DFT results

Experiment gives unstrained MgI2 (CdI2 type, P-3m1) a = 4.14, c = 6.9 Å. Experiment gives unstrained MgI2 (P-3m1) a density of 4.43 g/cm³ (298 K). When CdI2-type MgI2 [P-3m1] (+1.2% biaxial strain in the (0001) plane) is calculated with PBE+D3(BJ), the unit-cell parameter a is 4.170 Å, the unit-cell parameter c is 6.780 Å, the crystal density is 4.523 g/cm3, the ⟨dNN⟩ is 2.924 Å, the shortest I nearest-neighbour distance is 2.924 Å and the maximum distance from I to its first-shell neighbors is 2.924 Å.
We ran rVV10 on PbCoH3 [Cmcm, #63] and found that its unit-cell parameter a is 3.300 Å, its unit-cell parameter b is 14.00 Å, its unit-cell parameter c is 5.074 Å, its crystal density is 7.623 g/cm3, its ⟨dNN⟩ is 1.497 Å and its maximum distance from H to its first-shell neighbors is 1.652 Å.
When InAg3Au [R3m, #160] (under biaxial strain of +1.5% in the (0001) plane) is calculated with r²SCAN, the unit-cell parameter a is 3.068 Å, the unit-cell parameter c is 34.73 Å, the crystal density is 11.18 g/cm3, the ⟨dNN⟩ is 2.888 Å, the shortest Ag nearest-neighbour distance is 2.861 Å and the maximum distance from Ag to its first-shell neighbors is 3.068 Å.
When BiSbSeTe2 [P2_1/m, #11] is calculated with PBE+D3(BJ), the unit-cell parameter a is 7.356 Å, the unit-cell parameter b is 4.243 Å, the unit-cell parameter c is 10.15 Å, the crystal density is 7.178 g/cm3, the ⟨dNN⟩ is 2.990 Å and the conventional unit-cell parameter β is 103.9 °.
We ran GGA-PBEsol on NiTiSi4 [F222, #22] (under an applied pressure of 20 GPa) and found that its unit-cell parameter a is 4.458 Å, its unit-cell parameter b is 7.566 Å, its unit-cell parameter c is 8.306 Å, its crystal density is 5.189 g/cm3, its ⟨dNN⟩ is 2.438 Å and its shortest Si nearest-neighbour distance is 2.435 Å.
We ran r²SCAN on Cd2HgF6 [P-3m1] and found that its unit-cell parameter a is 3.857 Å, its unit-cell parameter c is 9.464 Å, its crystal density is 7.348 g/cm3, its ⟨dNN⟩ is 2.338 Å, its shortest Cd nearest-neighbour distance is 2.321 Å and its maximum distance from Cd to its first-shell neighbors is 2.354 Å.
We ran GGA-PBEsol on KRbSn2O3 [R-3m] and found that its unit-cell parameter a is 6.048 Å, its unit-cell parameter c is 14.65 Å, its crystal density is 4.403 g/cm3 and its ⟨dNN⟩ is 2.324 Å.
We ran PBE+U on Sr4Mn2O7 [Cmce] and found that its unit-cell parameter a is 12.75 Å, its unit-cell parameter b is 5.551 Å and its unit-cell parameter c is 10.81 Å.
We ran r²SCAN on Al4CdO7 [C2/c, #15] (+2.4% uniaxial deformation along [100]) and found that its unit-cell parameter a is 12.94 Å, its unit-cell parameter b is 8.818 Å, its unit-cell parameter c is 5.398 Å, its crystal density is 3.739 g/cm3, its ⟨dNN⟩ is 1.795 Å and its shortest Al nearest-neighbour distance is 1.732 Å.
We ran GGA-PBE on Al2Nb3TiC2 [P-3m1, #164] and found that its unit-cell parameter a is 3.095 Å, its unit-cell parameter c is 27.86 Å, its crystal density is 5.816 g/cm3, its ⟨dNN⟩ is 2.339 Å, its shortest Ti nearest-neighbour distance is 2.117 Å and its maximum distance from Ti to its first-shell neighbors is 2.117 Å.
We ran GGA-PBEsol on NbHf2TiO8 [Pmmm, #47] (under biaxial strain of +2.4% in the (100) plane) and found that its unit-cell parameter a is 3.060 Å, its unit-cell parameter b is 6.873 Å, its unit-cell parameter c is 6.905 Å, its crystal density is 7.155 g/cm3, its ⟨dNN⟩ is 2.049 Å and its shortest Hf nearest-neighbour distance is 2.041 Å.
When Ge3Si3N8 [P-6] (+2% uniaxial strain along [0001]) is calculated with GGA-PBEsol, the unit-cell parameter a is 7.802 Å, the unit-cell parameter c is 3.054 Å, the crystal density is 4.272 g/cm3, the ⟨dNN⟩ is 1.771 Å, the shortest Ge nearest-neighbour distance is 1.829 Å and the maximum distance from Ge to its first-shell neighbors is 1.856 Å.
When ReW3S5Se3 [P3m1, #156] is calculated with r2SCAN+D3(BJ), the unit-cell parameter a is 3.210 Å, the unit-cell parameter c is 25.27 Å, the crystal density is 8.358 g/cm3 and the ⟨dNN⟩ is 2.433 Å.
We ran GGA-PBEsol on PdPt3Si4 [Pm, #6] (under biaxial strain of +2.4% in the (100) plane) and found that its unit-cell parameter a is 5.457 Å, its unit-cell parameter b is 3.653 Å, its unit-cell parameter c is 6.099 Å, its crystal density is 10.98 g/cm3, its ⟨dNN⟩ is 2.424 Å and its shortest Pd nearest-neighbour distance is 2.421 Å.
We ran PBE+U on Ho2EuS4 [Pnma, #62] and found that its unit-cell parameter a is 11.98 Å, its unit-cell parameter b is 3.973 Å and its unit-cell parameter c is 14.29 Å.
When Nb2TiHf2N5 [Immm, #71] (under biaxial strain of +2.25% in the (010) plane) is calculated with GGA-PBEsol, the unit-cell parameter a is 3.179 Å, the unit-cell parameter b is 4.361 Å, the unit-cell parameter c is 15.88 Å, the crystal density is 9.967 g/cm3, the ⟨dNN⟩ is 2.182 Å and the shortest Ti nearest-neighbour distance is 2.180 Å.
We ran GGA-PBEsol on AlGa5P3As3 [Pmm2, #25] (-2% uniaxial deformation along [001]) and found that its unit-cell parameter a is 3.953 Å, its unit-cell parameter b is 3.954 Å, its unit-cell parameter c is 16.30 Å, its crystal density is 4.519 g/cm3, its ⟨dNN⟩ is 2.393 Å and its shortest Ga nearest-neighbour distance is 2.367 Å.
When a 2D sheet of ordered Hf0.5Zr0.5Se2 is calculated with GGA-PBE, the unit-cell parameter a is 3.788 Å, the unit-cell parameter b is 6.550 Å, the ⟨dNN⟩ is 2.688 Å, the height difference Δz between the highest and lowest atoms is 3.161 Å, the shortest Zr nearest-neighbour distance is 2.704 Å and the maximum distance from Zr to its first-shell neighbors is 2.706 Å.
When HgPt3 [Pm-3m, #221] is calculated with r²SCAN, the unit-cell parameter a is 4.040 Å, the crystal density is 19.80 g/cm3, the ⟨dNN⟩ is 2.856 Å, the shortest Pt nearest-neighbour distance is 2.856 Å and the maximum distance from Pt to its first-shell neighbors is 2.856 Å.
When PtRhW6 [P4/mmm, #123] (under biaxial strain of +2% in the (001) plane) is calculated with r²SCAN, the unit-cell parameter a is 4.039 Å, the unit-cell parameter c is 7.694 Å, the crystal density is 18.53 g/cm3, the ⟨dNN⟩ is 2.783 Å, the shortest W nearest-neighbour distance is 2.776 Å and the maximum distance from W to its first-shell neighbors is 2.856 Å.
We ran r²SCAN on CuInSnO4 [Pmc21] (at 5 GPa) and found that its unit-cell parameter a is 3.165 Å, its unit-cell parameter b is 9.554 Å, its unit-cell parameter c is 5.361 Å, its crystal density is 7.397 g/cm3, its ⟨dNN⟩ is 2.093 Å and its shortest Cu nearest-neighbour distance is 2.148 Å.
Experimentally, MnMg2P2O8 (P21/c) has a = 5.113 Å (X-ray powder diffraction, on the paper's own axes). When MnMg2P2O8 [P2_1/c, #14] is calculated with PBE+U, the unit-cell parameter a is 5.133 Å, the unit-cell parameter b is 8.519 Å, the unit-cell parameter c is 9.080 Å and the conventional unit-cell parameter β is 120.6 °.
When Co3Ti3GeSi2 [P-62m, #189] (under biaxial strain of +0.8% in the (0001) plane) is calculated with GGA-PBE, the unit-cell parameter a is 6.099 Å, the unit-cell parameter c is 3.746 Å, the crystal density is 6.182 g/cm3, the ⟨dNN⟩ is 2.429 Å, the shortest Ge nearest-neighbour distance is 2.412 Å and the maximum distance from Ge to its first-shell neighbors is 2.675 Å.
In the lab, TiCo2 (Fd-3m) shows a = 6.704 Å (cubic). When C15 TiCo2 [Fd-3m] is calculated with GGA-PBEsol, the unit-cell parameter a is 6.544 Å, the crystal density is 7.856 g/cm3 and the ⟨dNN⟩ is 2.447 Å.
When Ba3CrAs3 [Cmce] is calculated with GGA-PBE, the unit-cell parameter a is 20.02 Å, the unit-cell parameter b is 6.937 Å and the unit-cell parameter c is 13.29 Å.
When MgNi6O8 [P-1] is calculated with PBE+U, the unit-cell parameter a is 6.473 Å, the unit-cell parameter b is 6.499 Å and the unit-cell parameter c is 6.507 Å.
When AlIn3Sc2N6 [Cm, #8] is calculated with GGA-PBE, the unit-cell parameter a is 16.72 Å, the unit-cell parameter b is 3.218 Å, the unit-cell parameter c is 5.585 Å, the crystal density is 6.391 g/cm3, the ⟨dNN⟩ is 2.222 Å and the conventional unit-cell parameter β is 109.4 °.
We ran GGA-PBE on MoNbCN [R3m, #160] (under biaxial strain of -1% in the (0001) plane) and found that its unit-cell parameter a is 3.105 Å, its unit-cell parameter c is 15.48 Å, its crystal density is 8.284 g/cm3, its ⟨dNN⟩ is 2.135 Å, its shortest N nearest-neighbour distance is 2.201 Å and its maximum distance from N to its first-shell neighbors is 2.390 Å.
When ScGe2SbTe5 [P3m1, #156] is calculated with rev-vdW-DF2, the unit-cell parameter a is 4.214 Å, the unit-cell parameter c is 17.08 Å, the crystal density is 6.007 g/cm3 and the ⟨dNN⟩ is 2.930 Å.
When MoW2HfSi4 [Pmmm, #47] (under an applied pressure of 10 GPa) is calculated with GGA-PBEsol, the unit-cell parameter a is 3.277 Å, the unit-cell parameter b is 4.483 Å, the unit-cell parameter c is 7.720 Å, the crystal density is 11.05 g/cm3, the ⟨dNN⟩ is 2.511 Å and the average W-site bond length (12 nearest neighbors) is 2.756 Å.
Experimentally, BN (P63/mmc) has a = 2.5, c = 6.66 Å (hexagonal, 298 K) and a density of 2.2 g/cm³ (hexagonal). When BN [P6_3/mmc, #194] is calculated with rVV10, the unit-cell parameter a is 2.516 Å, the unit-cell parameter c is 6.691 Å, the crystal density is 2.248 g/cm3 and the ⟨dNN⟩ is 1.452 Å.
When a sheet of MoW3Se6Te2 is calculated with GGA-PBEsol, the unit-cell parameter a is 6.652 Å, the unit-cell parameter b is 11.50 Å, the ⟨dNN⟩ is 2.551 Å, the height difference Δz between the highest and lowest atoms is 3.566 Å, the shortest W nearest-neighbour distance is 2.519 Å and the maximum distance from W to its first-shell neighbors is 2.713 Å.